Computed values

* xenotime YPO4 (I41/amd): vdW-DF3-opt2 theoretical energy band gap 5.94 eV; vs experiment: optical gap 8.55 eV (powder, 7 K, exciton peak in VUV luminescence excitation spectrum)
* NaOsO₃ (Pnma): r²SCAN formation energy per atom -1.44 eV per atom
* arsenic triiodide (R-3): optB86b-vdW (remark: it relaxed far from the starting structure) formation energy per atom -0.19 eV per atom; vs experiment: formation enthalpy -58.2 kJ/mol (D0_5, trigonal, 298 K)
* hcp dysprosium (P6₃/mmc): optB88-vdW modulus of elasticity in shear (isotropic) 24.9 GPa, isotropic Young's modulus 62.5 GPa, polycrystalline Poisson's ratio ν 0.257, elastic stiffness constant C11 73.1 GPa, elastic stiffness constant C12 22.9 GPa, elastic stiffness constant C13 27.1 GPa; vs experiment: shear modulus 24.7 GPa (α, hcp, 300 K), Young's modulus 63.06 GPa (A3 (hcp)), Poisson's ratio 0.243 (hcp), C11 77.5 GPa (hexagonal, single crystal, 4.2 K), C12 25.5 GPa (295 K, measured values compiled by Hearmon), C13 21.8 GPa (295 K, measured values compiled by Hearmon)